Simulation summary

We ran PBE+D3(BJ) on Mo2TeS3 (Cm) (+1% uniaxial strain along [001]) and found that its lattice constant a is 25.87 Å, its lattice constant b is 3.225 Å, its lattice constant c is 5.616 Å, its density is 6.027 g/cm³, its mean distance to the nearest neighbour is 2.454 Å and its shortest distance from Te to its first shell of neighbours is 2.703 Å.

When orthorhombic Al₃Ga₃N₄As₂ (Amm2, #38) (at p = 10 GPa) is calculated with DFT (PBEsol), the lattice constant a is 3.996 Å, the lattice constant b is 3.082 Å, the lattice constant c is 26.25 Å, the density is 5.095 g/cm³, the mean distance to the nearest neighbour is 1.980 Å and the shortest distance from As to its first shell of neighbours is 2.371 Å.

When orthorhombic SrHoNiAs₂ (Cmc2₁, #36) is calculated with DFT (PBE), the lattice constant a is 4.172 Å, the lattice constant b is 16.07 Å and the lattice constant c is 6.983 Å.

When hexagonal CaZn₅ (P6/mmm, #191) is calculated with DFT (PBEsol), the lattice constant a is 5.293 Å, the lattice constant c is 4.145 Å, the density is 6.058 g/cm³ and the mean distance to the nearest neighbour is 2.655 Å. Experimentally, CaZn5 (P6/mmm) has a = 5.371 Å (D2d).

When Sr3Ir2O7 (Ccce) (-1% uniaxial strain along [100]) is calculated with r2SCAN meta-GGA, the lattice constant a is 5.447 Å, the lattice constant b is 20.99 Å, the lattice constant c is 5.535 Å, the density is 7.970 g/cm³, the mean distance to the nearest neighbour is 2.117 Å and the shortest distance from O to its first shell of neighbours is 1.995 Å. When Sr3Ir2O7 (Ccce) is measured, a = 5.522 Å (diffraction, on the paper's own axes).

When δ-WN (P-6m2) (at 8 GPa) is calculated with DFT (PBE), the lattice constant a is 2.844 Å, the lattice constant c is 2.887 Å, the density is 16.25 g/cm³, the mean distance to the nearest neighbour is 2.186 Å and the shortest distance from W to another atom is 2.186 Å. Experiment gives WN (hP2, P-6m2) at ambient pressure a = 2.9 Å. Experiment gives WN (hexagonal, P-6m2) at ambient pressure a density of 15940 kg/m³.

We ran rev-vdW-DF2 on PbSnO2 (Pma2) and found that its lattice constant a is 4.614 Å, its lattice constant b is 5.563 Å, its lattice constant c is 5.853 Å, its density is 7.913 g/cm³ and its mean distance to the nearest neighbour is 2.169 Å.

When trigonal Cd₅ZnO₆ (P3̄m1, #164) (at p = 10 GPa) is calculated with r2SCAN meta-GGA, the lattice constant a is 3.218 Å, the lattice constant c is 15.91 Å, the density is 8.416 g/cm³, the mean distance to the nearest neighbour is 2.270 Å, the shortest distance from Zn to its first shell of neighbours is 2.160 Å and the longest distance from Zn to its first shell of neighbours is 2.160 Å.

We ran DFT (PBEsol) on tetragonal Fe₆GaSn (P4/mmm, #123) (at p = 10 GPa) and found that its lattice constant a is 3.645 Å, its lattice constant c is 7.114 Å, its density is 9.198 g/cm³, its mean distance to the nearest neighbour is 2.510 Å, its shortest distance from Sn to its first shell of neighbours is 2.577 Å and its longest distance from Sn to its first shell of neighbours is 2.607 Å.

When trigonal WMoSe₂Te₂ (P3m1, #156) (+0.8% [11̄00] uniaxial strain) is calculated with rev-vdW-DF2, the lattice constant a is 3.437 Å, the lattice constant c is 27.08 Å, the density is 8.345 g/cm³, the mean distance to the nearest neighbour is 2.614 Å, the shortest distance from Mo to its first shell of neighbours is 2.555 Å and the longest distance from Mo to its first shell of neighbours is 2.727 Å.

We ran r2SCAN meta-GGA on stannite copper cadmium tin selenide (I4̄2m, #121) (at p = 4 GPa) and found that its lattice constant a is 5.749 Å, its lattice constant c is 11.23 Å, its density is 6.029 g/cm³, its mean distance to the nearest neighbour is 2.424 Å, its shortest distance from Se to its first shell of neighbours is 2.372 Å and its longest distance from Se to its first shell of neighbours is 2.613 Å. When Cu2CdSnSe4 (stannite, I-42m) at ambient pressure is measured, the density is 5.77 g/cm³ (298 K). When Cu2CdSnSe4 (tetragonal, I-42m) at ambient pressure is measured, a = 5.834 Å.

When Na2BiSbO4 (C2) (C2 order with 100% unlike pairs) is calculated with DFT (PBE), the lattice constant a is 7.515 Å, the lattice constant b is 7.505 Å, the lattice constant c is 5.827 Å, the density is 5.674 g/cm³ and the mean distance to the nearest neighbour is 2.144 Å.